szomolnokite (FeSO$_{4}$·H$_{2}$O) was studied in GGA-PBE, where its isotropic shear modulus equals 23.7 GPa, its isotropic Young's modulus equals 60.6 GPa, its isotropic Poisson's ratio equals 0.276, its elastic constant C11 equals 107 GPa, its elastic constant C12 equals 51.9 GPa and its elastic constant C13 equals 26.4 GPa.
Within AM05, lacunar spinel AlV$_{4}$S$_{8}$ (No. 216) is found to have a lattice constant a of 9.521 Å. Experiment gives it a = 9.656 Å (X-ray powder diffraction).
2H-SnS2 (P-3m1) was studied in B3LYP (remark: it relaxed far from the starting structure), where its theoretical band gap equals 2.77 eV. Measurements on it find a band gap of 2.2 eV (2H, indirect).
Within RPBE, PtS (P42/mmc) is found to have a lattice constant a of 3.567 Å and a lattice constant c of 6.128 Å. Measurements on PtS (P42/mmc) find a = 3.469, c = 6.109 Å (tetragonal, B17).
Within r²SCAN, FeB-type TiB is found to have a cohesive energy of 6.31 eV per atom. Experimentally, it has a cohesive energy of 279 kcal/mol, or 6.05 eV per atom (298 K).
Within PBE0, Ni2In-type MnPtGa is found to have a magnetic moment of 1.46 μB per atom. In the lab, it shows a saturation moment per atom of 0.8767 μB (Ni2In type, powder, 4 K, VSM magnetometry).
Within vdW-DF-cx, Na$_{2}$Ga$_{2}$GeS$_{6}$ (No. 43) is found to have a volume of 23.4 Å³ per atom. Experimentally, it has a volume of 23.31 Å³/atom (293 K, diffraction).
zircon-type TmPO$_{4}$ was studied in r2SCAN+D4, where its elastic constant C33 equals 408 GPa, its elastic constant C44 equals 89.2 GPa and its elastic constant C66 equals 22.8 GPa. In the lab, it shows a C44 of 67 GPa (zircon, earlier measurement) and a C66 of 16 GPa (zircon, earlier measurement).
Within r²SCAN, pyrite-type RuO$_{2}$ is found to have a volume of 9.5 Å³ per atom. Experiment gives RuO2 (P42/mnm) a volume of 10.45 Å³/atom (diffraction).
Within LDA, K4Nb6O17 (Pna21) is found to have a highest phonon at Γ with LO-TO splitting of 946 cm⁻¹.
Within G0W0 from HSE06, Na$_{2}$ZnGe$_{2}$S$_{6}$ (No. 9) (on the r2SCAN structure) is found to have a theoretical least direct gap of 4.41 eV. When it is measured, the band gap is 3.25 eV.
Within r2SCAN+rVV10, La4Cu6MnS10 (P-1) is found to have a cohesive energy of 5.06 eV per atom.
Within HSE, Ti$_{3}$O$_{5}$(OH)$_{2}$ (No. 12) is found to have a lattice constant a of 16.288 Å, a lattice constant b of 3.726 Å, a lattice constant c of 9.405 Å and a cell angle β of 99.63 degrees.
Within LDA, Ba5Ta4O15 (P-3m1) is found to have a static dielectric constant of 34.7. Measurements on it find a static permittivity of 28 (ceramic, at 5.55 GHz).
Within HSE06+D3, BiNbO4 (Pnna) is found to have an electronic permittivity of 5.23.
CsMnBr$_{3}$ (No. 194) was studied in BLYP (remark: from a calculation that gave no moduli), where its elastic constant C11 equals 14.8 GPa, its elastic constant C12 equals 5.8 GPa, its elastic constant C13 equals 3.3 GPa, its elastic constant C33 equals 28.8 GPa, its elastic constant C44 equals 0.2 GPa and its elastic constant C66 equals 4.5 GPa. Experiment gives CsMnBr3 (P63/mmc) a C33 of 39.3 GPa (single crystal, 298 K, ultrasonic phase comparison) and a C44 of 2.9 GPa (single crystal, 298 K, ultrasonic phase comparison).